First-principles data

Task: estimate the RPBE result for a (010)-oriented surface of orthorhombic Ta-Au-Be compound TaAuBe in #63 (remark: on (010), next to Au and Ta).
Answer: RPBE dissociative adsorption energy of H2 (adjacent fragments) -0.04 eV

Q: What does r2SCAN give for a (100)-oriented surface of cubic Li-Mg-Ir compound Li2MgIr in #215?
A: The γ_surf is 1.12 J/m^2.

Q: What does r²SCAN+rVV10 give for Tl2HgSiSe4 in I-42m?
A: The calculated band gap is 1.11 eV.

Task: estimate the PBEsol result for monoclinic ordered Hf0.5Ti2.5C2 in #12.
Answer: net magnetic moment μ 0.00 Bohr magnetons per atom

Task: estimate the r²SCAN with independent particles and HSE06's gap, at long wavelengths result for Tl3LaO6 in P21/m (gap: HSE06, wavelength: 589, thickness: 500).
Answer: static refractive index in the independent-particle approximation 2.46 and long-wavelength birefringence in the independent-particle approximation 0.094

Q: What does r²SCAN+rVV10 give for the (0001) surface of Tm3N2 in P-3m1?
A: The γ_surf is 1.46 J/m^2.

Q: What does r2SCAN give for a (01-11)-oriented surface of rhombohedral Ca-Ag-Ga compound Ca2Ag12Ga5 in #166?
A: The γ_surf is 0.87 J/m^2.

Q: What does r²SCAN+rVV10 give for hexagonal lithium peroxide?
A: The mass density is 2.42 g/cm³, the energy above the convex hull of competing phases is -45 meV per atom and the crystal binding energy relative to isolated atoms is 3.80 eV/atom.
When it is measured, the density is 2.31 g/cm³.

Q: What does r2SCAN give for InAl2N3 in Cmc21?
A: The optical dielectric constant calculated with r2SCAN is 5.05.

Task: estimate the r²SCAN+rVV10 result for CsDy5S8 in C2/m (remark: 4f moments left out).
Answer: net magnetic moment μ 0.00 Bohr magnetons per atom

Q: What does r²SCAN+rVV10 give for a (210)-oriented surface of cubic thorium monotelluride in #221?
A: The γ_surf is 1.20 J/m^2.

Q: What does HSE06 give for CdI2 in I-42d?
A: The calculated band gap is 3.35 eV.
In experiments on CdI2 (phase not stated), the band gap is 3.48 eV.

Task: estimate the r2SCAN result for tetragonal Fe-Pt compound FePt2 in #141.
Answer: mass density 17.09 g/cm³, energy above the convex hull of competing phases 5 meV per atom, crystal binding energy relative to isolated atoms 5.65 eV/atom and electronic DOS g(E_F) 0.65 per eV per atom

Task: estimate the r2SCAN result for tetragonal neodymium silver telluride (Nd5AgTe4) in #87 (elements: metals).
Answer: energy cost of the most favourable interchange of two atoms of different species 0.29 eV

Task: estimate the HSE06 result for tetragonal Sr8As5I in #82.
Answer: calculated band gap 2.13 eV

Q: What does r2SCAN give for trigonal lithium gadolinium telluride (LiGdTe2) in #156 (remark: the magnetic order is undecided)?
A: The largest atom-resolved magnetic moment is 7.02 μB, the magnetic polarization J is 0.63 T and the energy advantage of parallel spin alignment over the best alternative arrangement is -1 meV per magnetic atom.

Q: What does PBEsol ΔSCF, scaled to measurement give for Na3GdI6 in C2?
A: The estimated lowest 4f→5d absorption energy of Ce³⁺ is 3.33 eV.

Q: What does the study of a defect (r²SCAN+rVV10, against HSE06's band edges, with one trapped carrier's self-interaction removed) give for a Rb_Mg center in rhombohedral ordered Mg0.5Hg0.5Te in #160?
A: The defect formation energy at mid-gap under the most favorable growth conditions is 1.60 eV and the defect formation energy at mid-gap on the lowest-energy site under the most favorable growth conditions is 1.60 eV.

Task: estimate the r²SCAN+rVV10 result for a neutral V_S center in monoclinic Cu2GeTe2S in #9 (in the sulfur-rich limit).
Answer: defect formation enthalpy ΔH_f 2.19 eV

Q: What does r²SCAN+rVV10 give for In2HfS3 in P21/m?
A: The mass density is 5.76 g/cm³, the energy above the convex hull of competing phases is 32 meV per atom, the crystal binding energy relative to isolated atoms is 4.64 eV/atom and the electronic DOS g(E_F) is 0.02 per eV per atom.

Task: estimate the r2SCAN result for 211 MAX phase Ti2AlC.
Answer: shear modulus μ 124 GPa and E 289 GPa
Measurements on Ti2AlC (P63/mmc) find a shear modulus of 118 GPa and a Young's modulus of 277 GPa (polycrystal, ultrasonic speeds of sound).

Task: estimate the r2SCAN result for Cu2CdSiSe3S in Cm.
Answer: shear modulus μ 27 GPa and E 72 GPa

Q: What does a search for hops corrected in HSE06 (with a learned potential, which alone relaxed some or all structures) give for rhombohedral magnesium iron palladium oxide (MgFe2PdO6) in #146 (remark: here with no correction for the supercell's size)?
A: The HSE06 migration barrier of interstitial Cu along the lowest-energy path is 0.932 eV.

Q: What does r2SCAN give for a (110)-oriented surface of cubic ordered CdTe0.875S0.125 in #216?
A: The γ_surf is 0.27 J/m^2.

Q: What does r²SCAN+rVV10 give for orthorhombic praseodymium indium telluride (Pr2InTe) in #63 (remark: 4f moments left out)?
A: The net magnetic moment μ is 0.00 Bohr magnetons per atom.

Q: What does r²SCAN+rVV10 give for trigonal ordered InTe0.5Se0.5 in #164?
A: The mass density is 5.55 g/cm³, the energy above the convex hull of competing phases is 19 meV per atom and the crystal binding energy relative to isolated atoms is 3.15 eV/atom.

Q: What does the study of a defect in HSE06 (with r²SCAN+rVV10's lattice and size correction) give for a Cl_S center in high-temperature germanium disulfide?
A: The defect acceptor ionization energy E_A − E_V calculated with HSE06 is 2.12 eV, the deepest defect level from the nearest band edge (HSE06) is 1.43 eV and the dopant donor level below the CBM (HSE06) is 1.43 eV.

Q: What does r²SCAN+rVV10 give for tetragonal barium trisulfide in #113?
A: The bulk modulus K is 42 GPa.

Q: What does r²SCAN+rVV10 give for orthorhombic europium(III) iodide in #63?
A: The shear modulus μ is 9 GPa and the E is 24 GPa.

Task: estimate the r2SCAN result for a (001)-oriented surface of orthorhombic Sc-Pt-Zn compound ScPtZn2 in #59.
Answer: workfunction 4.36 eV

Q: What does r²SCAN+rVV10 give for a (101)-oriented surface of monoclinic copper molybdenum bromide (Cu2MoBr6) in #12?
A: The workfunction is 5.92 eV.

Q: What does PBEsol give for a (121)-oriented surface of orthorhombic scandium silicide (Sc5Si4) in #62?
A: The γ_surf is 1.60 J/m^2.